DFT results

Measurements on Ba3Al2Si2 (Immm) find a = 4.204, b = 5.081, c = 19.57 Å (diffraction, on the paper's own axes).
Task: estimate the DFT-r2SCAN result for Ba3Al2Si2 (Immm) (-1.5% biaxial strain in the (100) plane).
Answer: lattice constant a 4.332 Å, lattice constant b 5.063 Å, lattice constant c 19.66 Å, density 4.022 g/cm³, mean distance to the nearest neighbour 2.955 Å and shortest distance from Ba to its first shell of neighbours 3.467 Å

Task: estimate the Stillinger-Weber (force field) result for rhombohedral ordered ZnS0.6Te0.4 (#160).
Answer: lowest optical phonon at the zone centre (negative if imaginary) 41.68 cm⁻¹

When LaNbO4 (monoclinic fergusonite, C2/c) is measured, the band gap is 4.35 eV (powder, UV-vis diffuse reflectance).
Task: estimate the HSE06@PBE result for tetragonal lanthanum niobate (#115).
Answer: calculated band gap 3.43 eV

Task: estimate the PET-OMat-S+D3(BJ) (machine-learned potential) result for monoclinic NbLi7As4 (#15) (remark: without LO-TO splitting).
Answer: top optical phonon 438 cm-1